DFT results

| formula | space group | system | theory | calculated lowest direct band-gap energy E$_{dir}$ [eV] | measured |
|---|---|---|---|---|---|
| GaN | - | 2.5 GPa | PBE0@PBE | 3.692 | GaN (hexagonal, P63mc) at ambient pressure: band gap 3.4 eV |
| TiO2 | P42/nmc | - | HSEsol | 3.974 | TiO2 (anatase, I41/amd): smallest direct gap 3.5 eV |
| W$_{4}$S$_{3}$Se$_{4}$Te | P3m1 | 2 GPa | LDA | 0.807 | - |
| Zr$_{3}$SSe$_{5}$ | - | atomically thin sheet | GGA-PBE | 0.698 | - |
| ZrO2 | P42/nmc | -3.6% biaxial strain in the (110) plane | mBJ | 4.828 | ZrO2 (tetragonal, P42/nmc): smallest direct gap 5.87 eV (film, nanostructure, 5 nm layers in Al2O3 nanolaminate, Al2O3 absorption subtracted, optical transmission and reflection) |
| MoWSSe3 | P3m1 | - | HSE06 | 2.020 | - |
| AlGa3O6 | Cm | - | HSE06@PBE | 4.648 | Al0.5Ga1.5O3 (alloy, monoclinic beta, C2/m): band gap 5.15 eV (film, XPS energy loss onset) |
| HfSiO4 | Cmmm | - | GW (G0W0@PBEsol) | 3.756 | - |
| CsLiTa$_{2}$O$_{6}$ | Amm2 | constrained to the RbLiTa$_{2}$O$_{6}$ lattice | WC | 2.849 | - |
| GeSiO$_{4}$ | C2 | (001)-plane biaxial strain: +2.4%, cell clamped out of plane | PBE0@PBE | 7.016 | - |
| BaSrTiPbO$_{6}$ | Pmm2 | +1.6% equibiaxial strain in (001) | HSEsol | 2.871 | - |
| AsBiSe$_{2}$Te | R3m | - | r²SCAN+rVV10 | 0.660 | - |